Simulation summary

GW (G0W0@LDA) predicts that AlBaSiH (space group No. 156) ((0001) plane strained biaxially by -1.6%) has a calculated minimum direct band gap of 1.490 eV. r²SCAN gives trigonal Se (space group P3221) a calculated minimum direct band gap of 1.518 eV. As measured, it has a smallest direct gap of 1.95 eV (at an unstated temperature). vdW-DF2 gives GaInCu2Te4 (space group No. 82) (uniaxial [001] strain of +3%, laterally clamped) (remark: doubtful: the gap is so narrow that the bands may be crossed or inverted) a calculated minimum direct band gap of 0.065 eV. Measurements on GaInCu2Te4 (alloy, I-42d) find a band gap of 1.27 eV (film, optical absorption). HSE06@PBE predicts that MgCd4ZnS6 (space group P3m1) (-2.4% biaxial strain in the (10-10) plane) has a calculated minimum direct band gap of 2.323 eV. r²SCAN gives InBN2 (space group Pmm2) a calculated minimum direct band gap of 0.170 eV. HSE03 predicts that TeSe2 (space group No. 96) (remark: doubtful: the step to a band edge, which was taken from another method's bands, may not hold here) has a calculated minimum direct band gap of 1.325 eV. GW (G0W0@PBE) predicts that ordered Hf0.5Zr0.5O2 (space group No. 59) (+1% uniaxial strain parallel to [100]) has a calculated minimum direct band gap of 5.852 eV. PBEsol predicts that HfSi5N8 (space group No. 166) (using the GeSi5N8 cell parameters) has a calculated minimum direct band gap of 1.690 eV. PBE+D3(BJ) predicts that ordered W0.25Mo0.75S2 (space group No. 25) has a calculated minimum direct band gap of 1.417 eV. HSE06+D3(BJ) predicts that InGaCu2O4 (space group No. 164) has a calculated minimum direct band gap of 3.011 eV. r²SCAN gives a sheet of WMoS3Se (+1.6% uniaxial strain in its plane, at right angles to a shortest lattice vector) a calculated minimum direct band gap of 1.705 eV. PBE+D3(BJ) gives Al3PAs2 (space group No. 119) a calculated minimum direct band gap of 1.886 eV. HSE06@PBE gives Al3Ga2InAs6 (space group No. 6) (under +1.5% shear between [010] and [001]) a calculated minimum direct band gap of 1.472 eV. LDA gives In2Na2GeS6 (space group No. 9) (uniaxial [100] strain of +2.25%, laterally clamped) a calculated minimum direct band gap of 1.957 eV. When unstrained In2Na2GeS6 (Cc) is measured, the band gap is 3.17 eV (powder, 298 K, UV-vis diffuse reflectance). HSE06 predicts that Al3As2Sb (space group No. 156) has a calculated minimum direct band gap of 1.266 eV. LDA predicts that barium dioxide (space group No. 62) has a calculated minimum direct band gap of 3.441 eV.